1. Zr2MoCd in Fm-3m, No. 225, double counting: fixed, bands: pbesol, kelvin: 600: PBEsol+DMFT at 600 K with a fixed double counting, paramagnetic charge gap of the paramagnetic DMFT solution 0.0 eV, DMFT mass renormalization 1.03, Sommerfeld coefficient γ per formula unit from DMFT 9.8 mJ/(mol K²), DMFT persistent local moment 0.11 μ_B, instantaneous local moment from dynamical mean-field theory 1.691 μ_B
2. SrAu2In2 in Pnma: DFT-PBEsol D_calc 9.77 g/cm3, decomposition energy ΔEd (compound minus competing phases) -9 meV/atom, density of states at the Fermi level 0.45 per eV per atom
3. Li2CuO2 in Immm, No. 71: r2SCAN+U heat of formation -1.61 eV per atom [lab value: formation enthalpy -1.618 eV/atom (powder, 298 K, HCl solution calorimetry at room temperature)]
4. Y3Zr2N4 in C2/m, No. 12, (001) facet: DFT-r2SCAN specific surface energy 1.91 J m⁻²
5. AsSeI in P21/c, No. 14: r2SCAN+rVV10 D_calc 5.18 g/cm3, decomposition energy ΔEd (compound minus competing phases) -21 meV/atom, cohesive energy of the solid 2.59 eV per atom
6. wurtzite AlN in P63mc, (10-10) surface: r2SCAN+rVV10 specific surface energy 2.62 J m⁻²
7. TiGeO3 in R-3, No. 148: r2SCAN+U+rVV10 cell volume per atom 13.8 Å^3/atom
8. Li2Ca4Si4O13 in P-1, No. 2: diffusion Monte Carlo on cohesion (with LDA's fixed nodes, against r2SCAN) DMC correction to E_coh -0.01 eV per atom